Calculated properties

1. A15 niobium-germanium (Pm-3n, No. 223): BLYP formation energy -0.16 eV/atom
2. monoclinic gold monoselenide (AuSe) (C2/m, No. 12): HSE06, corrected for spin-orbit coupling formation energy -0.12 eV/atom [lab value: formation enthalpy -7.9 kJ/mol (monoclinic, 298 K)]
3. rhombohedral cesium germanium chloride: r²SCAN formation energy -1.54 eV/atom
4. tetragonal intermetallic HoAu2 (I4/mmm, No. 139): BEEF-vdW formation energy -0.86 eV/atom
5. rock-salt barium sulfide: PBEsol formation energy -2.14 eV/atom [lab value: formation enthalpy -443.5 kJ/mol (NaCl type, 298 K)]
6. AlV4S8 (F-43m): PBEsol formation energy -1.06 eV/atom
7. orthorhombic barium mercury sulfide (BaHgS2) (Pmc21, No. 26): r2SCAN+rVV10, corrected for spin-orbit coupling formation energy -1.41 eV/atom
8. 2-manganese tetraphosphide: LAK formation energy -0.16 eV/atom
9. zircon erbium orthovanadate: rVV10 formation energy -3.23 eV/atom
10. FeB-type YPt: PBE formation energy -1.26 eV/atom [lab value: formation enthalpy -208 kJ/mol (powder, direct synthesis calorimetry at 1473 K)]
11. iridarsenite (iridium diarsenide): r2SCAN0 formation energy -0.73 eV/atom
12. orthorhombic potassium gallium tin selenide (KGaSnSe4) (I222, No. 23): HSE06 formation energy -0.82 eV/atom